Simulation summary

LiNO₃ in #167, +1.6% biaxial strain in the (0001) plane | DFT-PBEsol | theoretical VBM–CBM gap 3.07 eV
Hf₂NbC₂N in #107 | DFT-PBEsol | theoretical VBM–CBM gap 0.00 eV
α-Li₂O | HSE06@PBE | theoretical VBM–CBM gap 6.67 eV [observed: band gap 8.0 eV (single crystal)]
LiPtAl2 in Fm-3m, on the lattice of LiPtGa2 | DFT-PBEsol | theoretical VBM–CBM gap 0.00 eV
cubic BN, -4.5% biaxial strain in the (001) plane | DFT-PBEsol | theoretical VBM–CBM gap 3.72 eV [observed: unstrained BN (zincblende, F-43m): band gap 6.4 eV (300 K)]
rock-salt CaS in Fm-3m, +2.4% uniaxial strain along [001] | GW (G0W0 from PBE) | theoretical VBM–CBM gap 4.08 eV [observed: unstrained CaS (Fm-3m): band gap 4.4 eV (indirect)]
antifluorite Li₂S in #225 | SCAN | theoretical VBM–CBM gap 3.89 eV
rock-salt SrTe in Fm-3m, -0.8% biaxial strain in the (001) plane | LDA (VWN) | theoretical VBM–CBM gap 1.51 eV [observed: unstrained SrTe (Fm-3m): smallest direct gap 3.6 eV (optical spectroscopy)]